V3HfO9 (space group Cc, #9) by r2SCANh (remark: the magnetic order is undecided) => total magnetic moment per atom 0.08 μB per atom
pyrochlore Ti2Lu2O7 by HSE06 => calculated E_gap 4.35 eV
Sc2Te (space group C2/m), (101) surface by r2SCAN+rVV10 => WF 3.12 eV
Ti3SiC2 MAX phase by PBEsol => cell volume per atom 11.7 Å³/atom [lab value: volume = 11.96 Å³/atom (diffraction)]
alpha-GeTe (space group R3m, #160) by r2SCAN => electronic dielectric permittivity εel (r2SCAN meta-GGA) 36.93 [lab value: electronic permittivity = 36 (295 K)]
SnCdAg2Te2Se2 (space group Fmm2, #42) by r2SCAN+rVV10 => shear modulus μ 12 GPa, Young modulus 33 GPa
Mn2Fe3Ge (space group I41/amd), (100) surface by r2SCAN => γ_surf 1.77 J/m²
NiFe8(301) (space group I4/mmm, #139) by r2SCAN => WF 4.85 eV
BiYO3 (space group R3c, #161), zinc in an interstitial position by the study of a defect (r2SCAN, against HSE06's band edges) => mid-gap defect formation energy in the most favourable chemical-potential limit 2.31 eV, interstitial formation energy at mid-gap (elemental reference) 1.25 eV
BaTe2O6 (space group Cmcm, #63) by r2SCAN (on a learned potential's structures, which DFT didn't relax again where its forces were small, with any size correction from that potential's own relaxations) => copper interstitial migration energy along the most favorable pathway 0.261 eV
HgLa2Sb4 (space group P-4m2, #115) by r2SCAN+rVV10 => total magnetic moment per atom 0.00 μB per atom
Co3Fe13(110) (space group P4/mmm, #123) by RPBE => O adsorption energy (RPBE) -0.64 eV, C adsorption energy (RPBE) 1.23 eV, RPBE adsorption energy difference E_ads(C) − E_ads(O) 1.88 eV